First-principles data

Compound, Space group, Case, Theory, Remark, Result, expt.
CsAuHgTe2, Cmme, -, mTASK, -, hole effective mass (harmonic mean over directions) 0.648 m0, -
zeta′-Au₅Sn, -, "+1.5% uniaxial strain along [0001], other dimensions held", r2SCAN+D3(BJ)-ATM+SOC, "doubtful: the k-mesh, or the interpolation on it, may be too coarse", energy relative to the unstrained structure 2.403 meV atom⁻¹; uniaxial stress σ (positive in tension) 2.784 GPa, -
TiW2Co, Imm2, -, EAM (force field), without LO-TO splitting, highest optical phonon frequency at Γ 300 cm^-1, -
hexagonal Sb₂Te, P-3m1, +0.75% biaxial strain in the (10-10) plane, HSE06+D3(BJ), -, mean atomic volume 30 Å3/atom, -
AlPt2Ga, I4/mmm, -, DFT-PBEsol, without LO-TO splitting, highest optical phonon frequency at Γ 255 cm^-1, -
PbZrO₃, Imma, -, HISS, -, calculated minimum vertical band gap 3.809 eV, -
Cd₂SnGeN₄, I-4, -, DFT (r2SCAN), without LO-TO splitting, highest optical phonon frequency at Γ 733 cm^-1, -
KRhSe₂, R3m, -, DFT (r2SCAN), -, a-axis lattice constant 3.838 angstrom; cell parameter along the c axis 21.64 angstrom; density ρ 5.413 g/cc; avg. NN distance rNN 2.705 angstrom, -
In₅Al₃N₈, Cm, -, DFT (r2SCAN), -, mean atomic volume 13 Å3/atom, -
InTiF5, Imm2, -, hybrid DFT (HSE06), -, calculated Eg 2.4 eV, -
In₂GaTe₃, P-3m1, +1% biaxial strain in the (0001) plane, DFT (r2SCAN), -, "ρab (phonon-limited, 300 K) 39.45 uOhm cm; e-ph resistivity at 300 K (I ∥ c) 38.42 uOhm cm; electron-phonon coupling constant λ 0.770; conduction-electron mean free path at 300 K 4.467 nm", -
Pd, Fm-3m, "+1.6% biaxial strain in the (110) plane, other dimensions held", mBEEF, -, N(E) within ~0.2 eV of EF 2.109 states/eV per atom; ⟨vF⟩ 2.923 10⁵ m/s; unscreened plasma energy averaged over polarisation directions 7.221 eV; direction-averaged resistivity scaling figure of merit (ρ0λ) 4.667 10⁻¹⁶ Ω m²; energy relative to the unstrained structure 8.543 meV atom⁻¹; mean in-plane stress σ∥ (positive = tensile) 5.451 GPa, unstrained Pd (Fm-3m): plasma energy 5.46 eV (Drude fit by eye to infrared optical constants)